{"compound": "orthorhombic Sr2Fe4GeP3", "space_group": "Amm2", "method": "DFT (PBEsol)", "density of states within about 0.2 eV of the Fermi level [states/eV per atom]": 0.508}
{"compound": "cubic perovskite BaRuO3", "space_group": "Pm-3m", "system": "at 12 GPa", "method": "r²SCAN+rVV10", "magnetic moment [μB per atom]": 0.44, "experiment": "BaRuO3 (3C cubic perovskite, Pm-3m) at ambient pressure: saturation moment per atom 0.16 μB"}
{"compound": "orthorhombic Pb3SnTe4", "space_group": "Cmmm", "method": "DFT (PBEsol)", "remark": "doubtful: the gap is so narrow that the bands may be inverted", "hole mass (harmonic mean over directions) [m_e]": 0.058}
{"compound": "orthorhombic gallium niobate", "space_group": "Pnc2", "method": "DFT-LDA", "remark": "doubtful", "electron effective mass [electron masses]": 1.37}
{"compound": "monoclinic Ge3Si", "space_group": "P21/m", "system": "-1% biaxial strain parallel to (001)", "method": "r2SCAN meta-GGA", "remark": "without LO-TO splitting", "highest zone-center phonon [cm⁻¹]": 485}
{"compound": "TiIrCoCu", "space_group": "F-43m", "system": "on the lattice of TiIrCoAl", "method": "r2SCAN meta-GGA", "mean distance to the nearest neighbour [Å]": 2.596, "mean distance from the Cu site to its 8 nearest neighbours [Å]": 2.596}
{"compound": "triclinic In2Ga3AlAs6", "space_group": "P1", "method": "r2SCAN meta-GGA", "formation energy [eV per atom]": -0.44}
{"compound": "CsRbLi2Te2", "space_group": "P4mm", "method": "DFT (PBEsol)", "remark": "without LO-TO splitting", "highest zone-center phonon [cm⁻¹]": 314}